Computed values

GGA-PBEsol predicts that InGa3As2Sb2 [Cm] has an atomic volume of 27.0 Å³/atom.
r²SCAN gives CuBSe2 [Pna21] an atomic volume of 17.0 Å³/atom.
LDA predicts that HfSe₅ (hafnium selenide) [Cmcm] has an atomic volume of 24.5 Å³/atom.
r²SCAN predicts that Bi₃CuGeSe₇ [P6₃] has an atomic volume of 26.7 Å³/atom.
r²SCAN predicts that Ti4VGe3 [I4/mcm] has an atomic volume of 15.4 Å³/atom.
r²SCAN+D3(BJ) predicts that TaNbS4 [C2/m] has an atomic volume of 19.2 Å³/atom.
SevenNet-l3i5 (machine-learned potential) predicts that intermetallic Y₃Cu₄Zn₂ [C2/m] has an atomic volume of 19.0 Å³/atom.
HSE predicts that Lu₂NbVO₈ (lutetium niobium vanadium oxide) [I-4m2] has an atomic volume of 13.5 Å³/atom.
GGA-PBEsol gives Cs₄IrS₂O₂ [P-1] an atomic volume of 28.9 Å³/atom.
SevenNet-l3i5 (machine-learned potential) gives Ba₂SrGaO (barium strontium gallium oxide) [P4/mmm] an atomic volume of 31.7 Å³/atom.
r²SCAN+rVV10 predicts that CoPTe [P2₁/c] has an atomic volume of 16.9 Å³/atom.
GGA-PBEsol gives CaMg3Hg4As4 [P1] an atomic volume of 23.5 Å³/atom.
MACE-MPA-0 (machine-learned potential) predicts that wurtzite CdO has an atomic volume of 17.0 Å³/atom. As measured, CdO (Fm-3m) has a volume of 12.95 Å³/atom (diffraction).
HSEsol predicts that Pd4Cu3InSn [Cm] has an atomic volume of 14.6 Å³/atom.
GGA-PBEsol predicts that Ni3MoAl2B4 [Cm] has an atomic volume of 9.7 Å³/atom.
MACE-MPA-0 (machine-learned potential) predicts that Mn2FeGa [F-43m] has an atomic volume of 12.3 Å³/atom.
HSE predicts that KLiZnO₂ (potassium lithium zinc oxide) [C2/m] has an atomic volume of 12.9 Å³/atom.
HSE gives PbSrHfS4 [Cmmm] an atomic volume of 25.7 Å³/atom.
GGA-PBEsol gives Ti10PdPt [C2/m] an atomic volume of 15.9 Å³/atom.
PET-OMat-S (machine-learned potential) predicts that CdZnSSe [Pmn21] has an atomic volume of 24.8 Å³/atom.
r²SCAN predicts that Sc₃GaO (scandium gallium oxide) [Pmmm] has an atomic volume of 16.8 Å³/atom.
r²SCAN+D3(BJ) predicts that 1T-NbSe₂ has an atomic volume of 21.9 Å³/atom. Experiment gives NbSe2 (P-6m2) a volume of 22.24 Å³/atom (diffraction).
GGA-PBEsol predicts that Y₂AsTe [C2/m] has an atomic volume of 25.9 Å³/atom.
rev-vdW-DF2 predicts that Ti₂SeS₅ [Pm] has an atomic volume of 19.0 Å³/atom.
PET-OMAD-S (machine-learned potential) gives MgCd₂Se₂Te [P3m1] an atomic volume of 29.4 Å³/atom.
GGA-PBEsol predicts that intermetallic ZrWAg [P4/nmm] (remark: doubtful: the cell's symmetry or starting geometry may have kept it from a lower structure) has an atomic volume of 18.2 Å³/atom.
r²SCAN gives ZrNbW₂N₄ (zirconium niobium tungsten nitride) [P-6m2] an atomic volume of 10.7 Å³/atom.
GGA-PBEsol predicts that Al₄PSb₃ [Cm] has an atomic volume of 27.0 Å³/atom.
N12 predicts that intermetallic Rh₂CoSn [I4/mmm] has an atomic volume of 14.3 Å³/atom.
r²SCAN gives FeCr2S4 [C2/m] an atomic volume of 13.6 Å³/atom. When FeCr2S4 (Fd-3m) is measured, the volume is 17.85 Å³/atom (diffraction).
SevenNet-l3i5 (machine-learned potential) gives MgRuIrGe (magnesium ruthenium iridium germanide) [F-43m] an atomic volume of 14.3 Å³/atom.
HSE12s gives monoclinic Cu₂GeS₃ an atomic volume of 18.8 Å³/atom.